- Sr2MnGe2O7 melilite: r²SCAN+U volume 15.2 Å³/atom
- AgCd2AlO4 [#121]: DFT (r2SCAN) volume 14.3 Å³/atom
- La2MnTiS6 [#14]: DFT (r2SCAN) volume 21.5 Å³/atom
- Gd3InO6 [Cmc21]: DFT (r2SCAN) volume 14.4 Å³/atom
- Rb2SrCr2O8 [#166]: DFT (r2SCAN) volume 15.9 Å³/atom
- BaAl2Te2Se2 [#66]: r²SCAN+rVV10 volume 32.1 Å³/atom
- K3GaO3 [#12]: DFT (r2SCAN) volume 17.7 Å³/atom
- NH4In(HPO3)2 [#186]: r²SCAN+rVV10 volume 10.5 Å³/atom [experimental value: volume 10.60 Å³/atom (293 K, diffraction)]
- YNiC2 [#38]: DFT (r2SCAN) volume 12.1 Å³/atom
- AuScTe2 [P-421m]: r²SCAN+rVV10 volume 25.6 Å³/atom
- ordered MgTe0.5Se0.5 [#156]: r²SCAN+rVV10 volume 29.6 Å³/atom
- 1T-Nb2CS2 [#164]: r²SCAN+rVV10 volume 16.1 Å³/atom [experimental value: volume 15.82 Å³/atom (diffraction)]
- Sr2Ca2BiSbO [#107]: r²SCAN+rVV10 volume 27.9 Å³/atom
- Lu2V2O7 [#1]: r²SCAN+U volume 13.9 Å³/atom
- Ag3BiTe4 [#12]: r²SCAN+rVV10 volume 27.2 Å³/atom
- ordered Mg0.25Cd0.75Te [#38]: r²SCAN+rVV10 volume 34.3 Å³/atom
- CdPd3O4 [#223]: DFT (r2SCAN) volume 11.9 Å³/atom [experimental value: volume 11.83 Å³/atom (diffraction)]
- ThRh2B2C [#139]: DFT (r2SCAN) volume 12.7 Å³/atom
- MnTi(BO3)2 [#148]: r²SCAN+U volume 9.6 Å³/atom
- Ta2O5 [#51]: DFT (r2SCAN) volume 12.4 Å³/atom [experimental value: Ta2O5 (Pmmm): volume 12.73 Å³/atom (diffraction)]
- ordered BeTe0.5S0.5 [#122]: DFT (r2SCAN) volume 18.2 Å³/atom
- Mg2HfO4 [#12]: DFT (r2SCAN) volume 12.8 Å³/atom
- Mn2Si(P2O7)2 [#15]: r²SCAN+U volume 12.5 Å³/atom [experimental value: volume 12.35 Å³/atom (diffraction)]
- V2SiO4 [#227]: r²SCAN+U volume 10.0 Å³/atom
- Sr4Bi3 [#220]: r²SCAN+rVV10 volume 36.8 Å³/atom [experimental value: volume 36.81 Å³/atom (diffraction)]
- La5Mo2O12 [#1]: r²SCAN+U volume 15.5 Å³/atom
- Tl2GeS3 [#2]: r²SCAN+rVV10 volume 26.4 Å³/atom
- Ba2TeF2 [#139]: r²SCAN+rVV10 volume 26.4 Å³/atom
- Ba3Cu3Sc4O12 [#140]: DFT (r2SCAN) volume 13.5 Å³/atom
- RbTmO2 [R-3m]: DFT (r2SCAN) volume 16.4 Å³/atom [experimental value: volume 16.57 Å³/atom (diffraction)]
- ordered Mg0.8Hg0.2S [#160]: DFT (r2SCAN) volume 23.3 Å³/atom
- TiVO4 [#8]: r²SCAN+U volume 11.3 Å³/atom